Calculated properties

Ca2Al3Ga5 (C222) was studied in PBEsol, where its mean atomic volume equals 19.5 A^3/atom.

Within r2SCAN, the (0001) surface of Sn2Se3 (R-3c) (9.7 Å film) is found to have a surface energy γ of 0.11 J m⁻².

Within MVS, gold substituting for cobalt in γ′-TiCo3 (site fraction 1/24) (remark: doubtful) is found to have a density of states within about 0.4 eV of the Fermi energy of 0.829 states/eV per atom, a spin polarisation near the Fermi level of -91.51 %, a total spin magnetic moment of the cell of 19.9 Bohr magnetons and a highest spin moment of any atom of 1.293 Bohr magnetons.

Within HSE06, BaSrCa2Zn2N4 (Amm2) is found to have a conduction-band effective mass of 0.35 mₑ.

Within HSE06, Au8SiGeO8 (P-4) (remark: doubtful: it includes the strain energy of another functional's geometry) is found to have an E_mix (ref. Au4SiO4 and Au4GeO4, both P42/n) of -0.499 meV/atom.

Within BEEF-vdW, Sc substituting for Ni in Ni2In3 (P-3m1) (8.33% Sc) is found to have a density of states within about 0.4 eV of the Fermi energy of 0.390 states/eV per atom.

Within optB86b-vdW, the (001) facet of TiCoAl (Cmcm) (6.0-Å-thick slab) (remark: doubtful: it includes the strain energy of another functional's geometry) is found to have a surface energy γ of 2.23 J m⁻².

Within r2SCAN+D3(BJ), a neutral sulfur-site vacancy (site 6 of 7) in Nb2Sn2S7Se (P3m1) (vs. pure elements, 36 atoms/cell) is found to have a formation energy E_f of 2.49 eV.

Pd substituting for Pb in rock-salt PbSe (Fm-3m) (1 in 16) was studied in HISS (remark: doubtful: the k-mesh, or the interpolation on it, may be too coarse), where its total spin magnetic moment of the cell equals 2 Bohr magnetons and its highest spin moment of any atom equals 1.107 Bohr magnetons.

Within M06, Zr substituting for Cu in delafossite CuGaO2 (R-3m) (14.3% Zr) (remark: doubtful: differences from other cells or methods may come from unequal k-meshes, smearings or other settings) is found to have a highest spin moment of any atom of 0.549 Bohr magnetons.

The (110) facet of Bi2Ti2O7 (C2/m) (5.6-Å-thick slab) was studied in vdW-DF3-opt2, where its electron affinity equals 4.58 eV.

Within r2SCAN, bismuth substituting for titanium in MoSi2-type Ti2Pd (I4/mmm) (x_Bi = 25%) is found to have a cell parameter a of 2.967 Å, a unit-cell edge length c of 11.78 Å, an average nearest-neighbor distance at the 14-coordinate dopant site of 3.072 Å and a relative change in volume per atom of 8.516 %.

The (10-10) facet of Ti3Cu4Ge2 (P-62m) (15.9-Å-thick slab) was studied in HISS (remark: doubtful: it includes the strain energy of another functional's geometry), where its surface energy γ equals 2.14 J m⁻².

Zr4PtZn (C2/m) was studied in PET-OMAD-S (machine-learned potential), where its polycrystalline shear modulus in the Voigt-Reuss-Hill approximation equals 37.05 GPa, its E_Hill equals 100.3 GPa, its ν (Hill average) equals 0.354, its polycrystalline longitudinal elastic wave velocity v_l equals 4.300 km/s, its v_t (polycrystal) equals 2.045 km/s and its elastic-constant Debye temperature T_D equals 254.3 K.

Neutral gold on the rhodium site in Y3Rh2AuIn3 (P31m) (simulation box of 27 atoms) was studied in r2SCAN, where its average outward relaxation of the first-neighbor shell around the defect equals 0.066 Å and its largest atomic shift in the host crystal equals 0.082 Å.

BaPdSbO6 (P312) was studied in MACE-MPA-0 (machine-learned potential), where its polycrystalline shear modulus in the Voigt-Reuss-Hill approximation equals 30.47 GPa, its E_Hill equals 81.17 GPa, its elastic stiffness constant C11 equals 154.2 GPa, its elastic stiffness constant C12 equals 80.27 GPa, its elastic stiffness constant C13 equals 48.10 GPa and its elastic stiffness constant C33 equals 97.16 GPa.

The (010) facet of LaRh2Zn5 (Immm) (3.7-Å-thick slab) was studied in PBEsol+DMFT, where its maximum dynamically screened moment of a d shell in the paramagnetic state equals 0.021 Bohr magnetons, its maximum instantaneous local moment of a d shell equals 1.003 Bohr magnetons and its quasiparticle mass renormalization equals 1.024.

A neutral sulfur-site vacancy (site 5 of 6) in TiMo3S6Te2 (P1) (vs. pure elements, 24 atoms/cell) was studied in r2SCAN (remark: doubtful: it includes the strain energy of another functional's geometry), where its formation energy E_f equals 3.39 eV.

Neutral zirconium on the magnesium site in MgZrPdZn (F-43m) (simulation box of 32 atoms) was studied in HISS (remark: doubtful: the average over energy may be far from the value at the Fermi level itself, and can even change the other way), where its density of states within about 0.4 eV of the Fermi energy equals 0.358 states/eV per atom.

The (11-20) facet of In2Al3P4Sb (R3m) (6.1-Å-thick slab) was studied in TASK, where its ionization energy equals 5.29 eV.

The (110) facet of half-Heusler NbCoGe (14.0-Å-thick slab) was studied in HISS, where its ionization energy equals 4.49 eV.

Within r2SCAN+SOC, a neutral titanium-site vacancy (6-fold site) in Ti6AuAs2 (P31m) (simulation box of 27 atoms) is found to have a density of states within about 0.4 eV of the Fermi energy of 0.838 states/eV per atom.

Within HSE06, the (100) facet of Zn6S5Se (C2) (11.5-Å-thick slab) is found to have an electron affinity of 3.32 eV.

Mo2RhNi (P4/mmm) was studied in r2SCAN+rVV10, where its density of states within about 0.4 eV of the Fermi energy equals 0.853 states/eV per atom.

Within PBEsol, the (100) surface of Sr3AsBi (Pmmn) (4.8 Å film) is found to have a vacuum work function of 2.75 eV.

Within HSE06, BaSiO3 (P212121) is found to have a cell parameter a of 4.579 Å, a cell length b of 5.625 Å, a unit-cell edge length c of 12.55 Å, a density of 4.384 g/cm³, a mean distance to the closest neighbouring atom of 1.818 Å and a shortest interatomic distance of 1.599 Å. Experiment gives BaSiO3 (P212121) a = 4.58, b = 5.611, c = 12.431 Å (XRD, on the paper's own axes) and a density of 4.399 g/cm³ (orthorhombic, 298 K).

Carbon substituting for boron in LaOs2B2 (Fddd) (site fraction 1/12) was studied in r2SCAN, where its cell parameter a equals 6.546 Å, its cell length b equals 9.177 Å, its unit-cell edge length c equals 10.19 Å, its average nearest-neighbor distance at the 4-coordinate dopant site equals 2.069 Å and its relative change in volume per atom equals -0.526 %.

Within r2SCAN, FeN4 (P-1) is found to have a density of states within about 0.4 eV of the Fermi energy of 0.231 states/eV per atom and a highest spin moment of any atom of 0.002 Bohr magnetons.

Iodine substituting for tellurium in V2Te (P4/nmm) (site fraction 1/8) was studied in r2SCAN, where its density of states within about 0.4 eV of the Fermi energy equals 0.784 states/eV per atom.

Within r2SCAN, the (10-10) surface of BaLa2Co (P-3m1) (10.5 Å film) is found to have a surface energy γ of 0.53 J m⁻².

A slab model of the (110) surface of Ir5CoAl4 (film thickness ~8 Å) was studied in PBEsol, where its cell parameter a equals 4.205 Å, its cell length b equals 14.94 Å, its mean distance to the closest neighbouring atom equals 2.525 Å and its thickness excluding van der Waals radii equals 6.649 Å.

Within MACE-MPA-0 (machine-learned potential), Ba2LaAcO4I2 (Amm2) is found to have a bulk modulus K of 36 GPa.